Within PBEsol, monoclinic MgGeZn2O4 (space group Cm) is found to have an average volume per atom of 12 Å³/atom.
Within HSE06@PBE, a 2D sheet of Mg2GeBr6 is found to have a theoretical Eg of 4.0 eV.
tetragonal Pb2AlTaO6 (space group P4/mmm) was studied in SevenNet-l3i5 (machine-learned potential), where its lowest q = 0 optical phonon frequency ν_opt (minus sign if imaginary) equals 20.30 cm-1.
Ag3Cu3AlSn (space group Pm) (+3.6% biaxial strain in the (001) plane, other dimensions held) was studied in PBE+D3(BJ), where its DOS near EF (about ±0.2 eV) equals 0.287 states/eV per atom.
rhombohedral NiAl (space group R-3m) was studied in EAM (force field), where its average volume per atom equals 12 Å³/atom. When NiAl (Pm-3m) is measured, the volume is 11.96 Å³/atom (diffraction).
Within rev-vdW-DF2, orthorhombic CuSn2ZnO4 (space group Imm2) (at 3 GPa) is found to have a DOS near EF (about ±0.2 eV) of 0.272 states/eV per atom, a spin polarisation near the Fermi level of 13.82 % and a maximum site-projected spin moment of 0.323 μ_B.
Within r2SCAN, Ba3SrNb2O9 (space group P63/mmc) (-2.25% biaxial strain in the (0001) plane) is found to have an average volume per atom of 16 Å³/atom. When unstrained Ba3SrNb2O9 (P63/mmc) is measured, the volume is 16.33 Å³/atom (diffraction).
Within PBEsol, orthorhombic SnCSi2O8 (space group Immm) is found to have a heat of formation of -1.6 eV per atom.
orthorhombic TiSO5 (space group Pnma) was studied in PBEsol, where its first-shell O bond distance (max.) equals 1.787 Å.
tetragonal TaWTe8 (space group P422) (-1% uniaxial strain along [001]) was studied in PBE, where its a equals 6.627 Å, its cell length c equals 6.802 Å, its D_calc equals 7.703 g/cm^3, its mean nearest-neighbour (NN) spacing equals 2.845 Å, its shortest Ta–X distance (X in the first shell) equals 2.885 Å and its first-shell Ta bond distance (max.) equals 2.885 Å.
Within optB88-vdW, Pt is found to have a K0 of 247 GPa. Measurements on it find a bulk modulus of 278 GPa (compressibility).
monoclinic Sn3GeSi2N8 (space group Pm) (+0.75% biaxial strain in the (100) plane) was studied in r2SCAN, where its a equals 8.118 Å, its unit-cell parameter b equals 3.198 Å, its cell length c equals 8.406 Å, its D_calc equals 5.202 g/cm^3, its mean nearest-neighbour (NN) spacing equals 1.844 Å and its shortest Ge–X distance (X in the first shell) equals 1.830 Å.
monoclinic AlB3N4 (space group C2/m) was studied in rev-vdW-DF2, where its average volume per atom equals 10 Å³/atom.
monoclinic Hf2ZrTiO8 (space group Pm) (+3% biaxial strain in the (010) plane) was studied in PBE (remark: doubtful), where its me* equals 4.18 m_e.
NiAs-type NiTe (+1% biaxial strain in the (0001) plane) was studied in PBEsol, where its out-of-plane strain ε⊥ for the (0001) orientation equals -0.891 %.
tetragonal ZrHfN2 (space group P4/mmm) was studied in PBE, where its lowest q = 0 optical phonon frequency ν_opt (minus sign if imaginary) equals 172.2 cm-1.